| crystal | space group | method | average volume per atom [Å³ per atom] | expt. |
|---|---|---|---|---|
| huntite-type SmFe₃(BO₃)₄ | - | r²SCAN+U | 10 | volume = 10.03 Å³/atom (293 K, diffraction) |
| RuPt | R-3m | DFT (r2SCAN) | 14 | - |
| Ti₂NbSi | P4/mmm, tetragonal | DFT (r2SCAN) | 16 | - |
| Na₂SrSnS₄ | R3c, rhombohedral | DFT (r2SCAN) | 25 | volume = 24.32 Å³/atom (296 K, diffraction) |
| Ag₇Al₂ | P3̄m1, trigonal | DFT (r2SCAN) | 17 | - |
| B2 YZn | Pm-3m | DFT (r2SCAN) | 23 | volume = 22.90 Å³/atom (diffraction) |
| Tl₂Mn₃Te₆ | C2/m, monoclinic | r²SCAN+rVV10 | 29 | - |
| Y3Zn2Al | P-3m1 | DFT (r2SCAN) | 23 | - |
| CoGa₄ | Im3̄m, cubic | DFT (r2SCAN) | 17 | - |
| CuCrF₅ | C2/c, monoclinic | r²SCAN+U | 12 | - |
| ErPt2Sn | P63/mmc | DFT (r2SCAN) | 20 | volume = 19.58 Å³/atom (diffraction) |
| C₁₂H₁₁BrO₂ | P2₁, monoclinic | r²SCAN+rVV10 | 10 | - |